Task: estimate the GGA-PBEsol result for the (001) surface of AlTaO4 (P2/c) (4.9 Å film).
Answer: ionization energy 6.8 eV

Task: estimate the GGA-PBEsol result for neutral antisite indium on the tin sublattice in In$_{2}$CdSnO$_{4}$ (Pmm2) (32 atoms/cell).
Answer: mean outward relaxation of the nearest neighbours around the defect 0.049 Å and displacement d$_{max}$ of the most displaced host atom 0.061 Å

Q: What does DFT-LDA give for the L11 NiCu (10$\bar{1}$0) surface (R$\bar{3}$m) (t$_{film}$ = 5.6 Å)?
A: The electronic DOS in a window of about ±0.2 eV centered on the Fermi energy is 1.299 states/eV per atom.

Task: estimate the PBE+D3(BJ) result for 1T-SnS$_{2}$.
Answer: calculated direct band gap 1.722 eV
In the lab, it shows a smallest direct gap of 2.88 eV (CdI2 type, single crystal, forbidden direct transitions, optical absorption).

Q: What does HSE06@PBE give for a (110) film of LiCl (approximately 7 Å thick)?
A: The calculated bandgap is 6.4 eV.

Task: estimate the DFT-LDA result for Ba$_{4}$Se$_{3}$S$_{5}$ (P1) (remark: doubtful).
Answer: electron band mass 0.25 m0

Q: What does PBE+D3 give for CdO (F-43m)?
A: The volume per atom is 17 Å3/atom.
When CdO (Fm-3m) is measured, the volume is 12.95 Å³/atom (diffraction).

Task: estimate the PET-OMat-S (machine-learned potential) result for a substitutional phosphorus impurity at the selenium site (site 1 of 3) in SnPt$_{2}$Se$_{6}$ (P$\bar{3}$m1) (substituted fraction x = 1/24) (remark: doubtful: it includes the strain energy of another functional's geometry).
Answer: energy of substitution 0.6 eV

Task: estimate the HSE result for a sheet of Ga$_{2}$TeSe (R3m) (1 monolayer).
Answer: calculated direct band gap 2.062 eV
Experimentally, GaTe0.5Se0.5 (alloy, monoclinic, C2/m) has a band gap of 1.8 eV (nanostructure, photoluminescence).

Q: What does r²SCAN give for a neutral Mo-on-Ti antisite in HfTiMo2Si4 (C2/m) (32-atom cell)?
A: The mean outward relaxation of the nearest neighbours around the defect is -0.001 Å and the displacement d$_{max}$ of the most displaced host atom is 0.100 Å.

Task: estimate the r²SCAN result for a substitutional arsenic impurity at the carbon site in wurtzite SiC (substituted fraction x = 1/24) (remark: doubtful).
Answer: net spin magnetisation per cell 0.249 μB and maximum local spin moment 0.004 μB

Q: What does MACE-MPA-0 (machine-learned potential) give for a substitutional gallium impurity at the silicon site in MgHfSi$_{2}$O$_{7}$ (C2) (substituted fraction x = 1/6)?
A: The energy of substitution is 3.9 eV.

Q: What does rev-vdW-DF2 give for GeSi$_{3}$O$_{8}$ (C2/m)?
A: The volume per atom is 8 Å3/atom.

Q: What does PW91 give for wurtzite BeO (P63mc) (remark: doubtful: it includes the strain energy of another functional's geometry)?
A: The formation energy per atom is -2.8 eV per atom.
Measurements on BeO (P63mc) find a formation enthalpy of -145.7 kcal/mol, or -3.159 eV/atom (bromellite).

Q: What does r²SCANh give for a neutral oxygen vacancy (site 2 of 2) in CaPbMo$_{2}$O$_{8}$ (I$\bar{4}$) (24 atoms/cell)?
A: The calculated max. energy gap near E$_{F}$ is 1.873 eV and the calculated energy gap between occupied and unoccupied states is 1.660 eV.

Q: What does GGA-PBE give for the (100) surface of Sb2Te3 (Immm) (6.5 Å film)?
A: The calculated bandgap is 0.0 eV.
In the lab, bulk Sb2Te3 (tetradymite, R-3m) shows a band gap of 0.3 eV (298 K).

Task: estimate the MACE-MPA-0 (machine-learned potential) result for SiC$_{2}$O$_{6}$ (C222).
Answer: volume per atom 10 Å3/atom

Q: What does GGA-PBE give for the (010) surface of monoclinic ZrO2 (P21/c) (5.2 Å film)?
A: The average distance from each atom to its closest neighbor is 1.974 Å, the height difference between the highest and lowest nuclei in the film is 4.144 Å and the shortest interatomic contact is 1.928 Å.

Q: What does GGA-PBE give for LiH (Fm-3m)?
A: The ⟨ε$_{∞}$⟩ is 4.422.
Experiment gives it an electronic permittivity of 3.6 (low temperature).

Task: estimate the HSE06@PBE result for the antifluorite Na$_{2}$O (111) surface (t$_{film}$ = 9.6 Å).
Answer: calculated direct band gap 2.993 eV

Task: estimate the GGA-PBE result for LiNO2 (Imm2).
Answer: volume per atom 11 Å3/atom

Task: estimate the PBE+rVV10L result for the TiSi (010) surface (Cmmm) (t$_{film}$ = 8.3 Å).
Answer: vacuum work function 3.7 eV

Q: What does PBE+D4 give for a neutral Al vacancy (site 1 of 4) in InGa3Al2P2As4 (P1) (24-atom cell) (remark: doubtful)?
A: The net spin magnetisation per cell is 0.499 μB and the maximum local spin moment is 0.065 μB.

Task: estimate the MS2 result for a substitutional arsenic impurity at the silicon site (next to 3 Ge and 1 Si) in GeSi$_{2}$ (P3m1) (substituted fraction x = 1/16) (remark: doubtful).
Answer: net spin magnetisation per cell 0.310 μB and maximum local spin moment 0.016 μB

Task: estimate the DFT-LDA result for a sheet of 1T-SnSe$_{2}$ (1 monolayer).
Answer: ionization energy 6.2 eV

Task: estimate the MACE-MPA-0 (machine-learned potential) result for the α-Ga$_{2}$O$_{3}$ (0001) surface (t$_{film}$ = 6.8 Å).
Answer: surface energy γ 0.9 J m⁻²

Q: What does GGA-PBE give for a neutral Ga-on-Sn antisite in Ca2GaSn (Amm2) (28-atom cell, from the pure elements) (remark: doubtful: it includes the strain energy of another functional's geometry)?
A: The energy of formation is 0.5 eV.

Q: What does BLYP give for Ge3Si3N8 (Cc) (remark: doubtful: it includes the strain energy of another functional's geometry)?
A: The formation energy per atom is -0.4 eV per atom.

Task: estimate the DFT-LDA result for the MgAl (001) surface (Fd$\bar{3}$m) (t$_{film}$ = 4.2 Å) (remark: doubtful).
Answer: electronic DOS in a window of about ±0.2 eV centered on the Fermi energy 0.695 states/eV per atom

Task: estimate the HSE result for the cubic AlN (110) surface (F$\bar{4}$3m) (t$_{film}$ = 6.2 Å).
Answer: ionization energy 6.6 eV
Experimentally, AlN (P63mc) has an ionisation energy of 9.5 eV (air-exposed epitaxial film, unchanged after sputter and anneal, synchrotron ARUPS).

Q: What does GGA-PBEsol give for a substitutional gallium impurity at the germanium site in BeGeAs$_{2}$ (R3m) (substituted fraction x = 1/7)?
A: The electronic DOS in a window of about ±0.4 eV centered on the Fermi energy is 0.129 states/eV per atom.

Q: What does r²SCAN give for the Pd$_{2}$GeSi (100) surface (Pmn2$_{1}$) (t$_{film}$ = 7.0 Å)?
A: The vacuum work function is 4.6 eV.